DFT results

TaCuAl₂ in I4̄m2 by EAM (force field) (remark: doubtful: it relaxed to a cell whose proportions differ from the given one's by over 8%; without LO-TO splitting) => highest zone-center phonon frequency 300 cm⁻¹
GeCP₂H₅I₃ in Amm2 by GGA-PBE (remark: without LO-TO splitting) => highest zone-center phonon frequency 3114 cm⁻¹
GeSi2O6 in C2, -1% uniaxial strain along [001] by rigid-ion Morse (force field) (remark: without LO-TO splitting) => highest zone-center phonon frequency 1047 cm⁻¹
Mg2SSe in P-4m2 by GGA-PBEsol (remark: without LO-TO splitting) => highest zone-center phonon frequency 326 cm⁻¹
MoS₂, 2D slab, +0.8% uniaxial strain in its plane, at right angles to a shortest lattice vector by non-SCC DFTB+LJ (tight binding) (remark: without LO-TO splitting) => highest zone-center phonon frequency 725 cm⁻¹
NiB in Pm3̄m by GGA-PBEsol (remark: without LO-TO splitting) => highest zone-center phonon frequency 341 cm⁻¹
hexagonal WN in P6̄m2 by GGA-PBE (remark: without LO-TO splitting) => highest zone-center phonon frequency 458 cm⁻¹
HfSnSi₂O₈ in I4̄m2 by GGA-PBEsol (remark: without LO-TO splitting) => highest zone-center phonon frequency 999 cm⁻¹
CaSrZr₂O₆ in P4/mmm by MACE-MPA-0 (machine-learned potential) (remark: without LO-TO splitting) => highest zone-center phonon frequency 798 cm⁻¹
RuNiGe₂ in P4/mmm, +3% biaxial strain in the (001) plane by SevenNet-0 (machine-learned potential) (remark: without LO-TO splitting) => highest zone-center phonon frequency 201 cm⁻¹
TiSnS₄ in P3m1 by PET-OMat-S+D3(BJ) (machine-learned potential) (remark: without LO-TO splitting) => highest zone-center phonon frequency 375 cm⁻¹
InAlO₃ in P6₃/mmc, -0.5% uniaxial strain along [0001] by PET-OMat-S (machine-learned potential) (remark: without LO-TO splitting) => highest zone-center phonon frequency 755 cm⁻¹
VNbC2 in P-6m2 by PET-OMat-S (machine-learned potential) (remark: without LO-TO splitting) => highest zone-center phonon frequency 618 cm⁻¹
zinc-blende GaP in F4̄3m, +1% biaxial strain in the (110) plane by GFN1-xTB (tight binding) (remark: without LO-TO splitting) => highest zone-center phonon frequency 298 cm⁻¹ [measured: unstrained GaP (F-43m): highest zone-centre phonon = 364.2 cm⁻¹ (far-infrared ellipsometry)]
fluorite-type LuH₂, -3% biaxial strain in the (001) plane, other dimensions held by r²SCAN (remark: without LO-TO splitting) => highest zone-center phonon frequency 1297 cm⁻¹ [measured: unstrained LuH2 (Fm-3m): highest zone-centre phonon = 1200 cm⁻¹ (powder, Raman spectroscopy)]
alpha-Ti, -0.5% biaxial strain in the (0001) plane by GFN1-xTB (tight binding) (remark: without LO-TO splitting) => highest zone-center phonon frequency 303 cm⁻¹